Computed values

- KPbP [P63mc], neutral K-on-Pb antisite, 24-atom cell: DFT-r2SCAN calculated widest gap near the Fermi level 0.289 eV, calculated gap between filled and empty levels 0.000 eV
- In5GaAs4Sb2 [Pmm2]: PBE0 calculated widest gap near the Fermi level 0.640 eV, calculated gap between filled and empty levels 0.640 eV
- Cu2ZnSiS2Te2 [C2]: evGW@r²SCAN calculated widest gap near the Fermi level 1.560 eV, calculated gap between filled and empty levels 1.560 eV
- SrMg2WN4 [Pmn21], neutral N vacancy (3-fold site), 32-atom cell: DFT-HSE06 (remark: doubtful: a label or description may not fit the structure that was computed) calculated widest gap near the Fermi level 1.649 eV, calculated gap between filled and empty levels 1.102 eV
- ScAgTe2 [P-421m], neutral Te vacancy defect (Vac_Te), 32-atom cell: DFT-r2SCAN calculated widest gap near the Fermi level 0.655 eV, calculated gap between filled and empty levels 0.655 eV
- Cs2GeAs2 [Ibam], neutral Ge-on-As antisite defect (Ge_As), 30-atom cell: HISS calculated widest gap near the Fermi level 1.160 eV, calculated gap between filled and empty levels 1.160 eV, net spin moment of the cell 1 μB, largest spin moment on one atom 0.307 μB
- GaSBr [Pmn21], Pb substituting for Ga, 1 in 8: M05-2X (remark: doubtful) calculated widest gap near the Fermi level 3.125 eV
- CdZrF6 (cadmium hexafluorozirconate) [Fm-3m]: DFT-PBEsol calculated widest gap near the Fermi level 6.038 eV, calculated gap between filled and empty levels 6.038 eV
- stannite copper zinc germanium selenide: DFT-HSE06 calculated widest gap near the Fermi level 0.815 eV, calculated gap between filled and empty levels 0.815 eV [measured: Cu2ZnGeSe4 (phase not stated): band gap 1.6 eV (direct)]
- Cs2MgPb [Cmcm], neutral Pb-on-Mg antisite, 32-atom cell: PBE0 calculated widest gap near the Fermi level 0.982 eV, calculated gap between filled and empty levels 0.982 eV
- Ge4Si3 [I-4m2], neutral Ge-on-Si antisite (site 2 of 3), 70-atom cell: B3PW91 calculated widest gap near the Fermi level 1.405 eV, calculated gap between filled and empty levels 1.405 eV
- triclinic copper tungstate, Mn at the Cu position (Mn_Cu), 1 in 4: DFT-HSE06 (remark: not the ground state; doubtful) calculated widest gap near the Fermi level 0.861 eV [measured: undoped CuWO4 (triclinic, wolframite-related, P-1): band gap 2.3 eV (300 K, optical absorption)]